Calculated properties

We ran r2SCAN on Nb₂In₄Al intermetallic (P4/mbm, #127) and found that its volume is 20.8 Å³/atom.
We ran r2SCAN on Nb₂Mo₂N₃ (niobium molybdenum nitride) (I4/mmm, #139) and found that its density is 8.77 g/cm³, its energy above competing phases is 160 meV/atom, its cohesive energy is 6.26 eV/atom and its states at Fermi level is 0.60 per eV per atom.
When VW₁₂Pb intermetallic (I4/mmm, #139) is calculated with r2SCAN, the energy of formation is 0.03 eV/atom.
We ran band alignment in G0W0 (on r2SCAN's bands) on a Li₄Zn₂InSbS₈(001) slab (P222, #16) (remark: about 0.8 eV less on a face of like energy) and found that its ionisation energy by G0W0 at the most stable face is 7.73 eV and its electron affinity by G0W0 is 4.35 eV.
When MgAs2 (I4122) is calculated with r2SCAN+rVV10, the net moment is 0.00 μB/atom.
We ran r2SCAN on Zr3In2N2 (P-3m1) and found that its net moment is 0.00 μB/atom.
When a Dy₂Mg₂NiCuBi₄(011̄2) slab (R3m, #160) (no spin) is calculated with r2SCAN+rVV10, the surface energy is 0.99 J/m2.
We ran r2SCAN on Nb₃Co₃AlSnSb (Cm, #8) and found that its density is 7.95 g/cm³ and its cohesive energy is 5.10 eV/atom.
We ran r2SCAN on Ga₂Al₇ intermetallic (P4/mmm, #123) and found that its volume is 16.4 Å³/atom.
We ran r2SCAN+rVV10 on Cs₂SiTe₃ (P4₂/m, #84) and found that its volume is 46.6 Å³/atom.
When Zn3BeS4 (I-42m) is calculated with r2SCAN+rVV10, the volume is 18.0 Å³/atom.
We ran PBEsol on Pt3Sn (P-6m2) and found that its volume is 16.1 Å³/atom. Experiment gives Pt3Sn (Pm-3m) a volume of 16.00 Å³/atom (diffraction).
We ran r2SCAN on the (301) surface of TaIr8 (I4/mmm) and found that its work function is 5.32 eV.
When Ca₃Ga₂P₄ (calcium gallium phosphide) (C2/c, #15) is calculated with r2SCAN, the net moment is 0.00 μB/atom.
When Al3RuO6 (C2) is calculated with HSE06, the calculated least direct gap is 2.07 eV and the calculated band gap with spin-orbit coupling is 1.84 eV.
When CdZn₈O₈(OH)F (Cmc2₁, #36) is calculated with HSE06+D3, the net moment is 0.00 μB/atom.